DFT results

Q: What does r²SCAN+D3(BJ) give for K3SSe3Ta (Cm)?
A: The formation energy per atom is -1.4 eV per atom.

Task: estimate the PBEsol result for HgMg4S2Se3 (R3m).
Answer: volume per atom 25 Å^3/atom

Q: What does LC-ωPBE give for Pb3STe2 (P-3m1)?
A: The calculated band gap is 4.3 eV.

Q: What does r2SCAN give for CdPb5Se3Te3 (P3m1)?
A: The calculated band gap is 0.3 eV.

Task: estimate the PBEsol result for O2SrZn (R-3m).
Answer: C13 51.95 GPa, C33 191.1 GPa, C44 3.60 GPa and VRH Poisson's ratio 0.400

Q: What does PBEsol give for Al5PSb4 (I-4)?
A: The C13 is 44.76 GPa, the C33 is 88.22 GPa, the C44 is 40.19 GPa, the VRH Poisson's ratio is 0.275, the empirical Vickers hardness estimate is 4.736 GPa and the speed of sound (longitudinal, polycrystalline) is 5.039 km s⁻¹.

Q: What does r2SCAN give for zinc-blende BiIn?
A: The volume per atom is 39 Å^3/atom.
Experimentally, BiIn (P4/nmm) has a volume of 29.88 Å³/atom (diffraction).

Q: What does HSE06 give for Bi2CaOS3 (Cm)?
A: The lowest zone-center optical phonon frequency (negative if imaginary) is -67.15 cm-1.

Task: estimate the HSE06 result for Cu2IrMg (P4/mmm).
Answer: N(E) within ~0.2 eV of EF 0.423 states/eV per atom and mean magnitude of the group velocity on the Fermi surface 6.010 10⁵ m/s

Task: estimate the r²SCAN-L result for Ge3Pt6Si (C2/m) (remark: doubtful: it includes the strain energy of another functional's geometry).
Answer: mixing energy relative to Pt3Ge2 and Pt3Si2 in the Cmcm structure 9.666 meV per atom

Q: What does r²SCAN+rVV10 give for GaAl2N3 (Imm2)?
A: The formation energy per atom is -1.3 eV per atom.

Q: What does PBEsol give for Ga2Ru (P4/mmm)?
A: The polycrystalline transverse sound velocity is 3.001 km s⁻¹ and the Debye temperature ΘD from the average sound velocity is 391.0 K.
When Ga2Ru (orthorhombic TiSi2 type, Fddd) is measured, the Debye temperature is 450 K (ceramic, from elastic constants, ultrasonic pulse echo).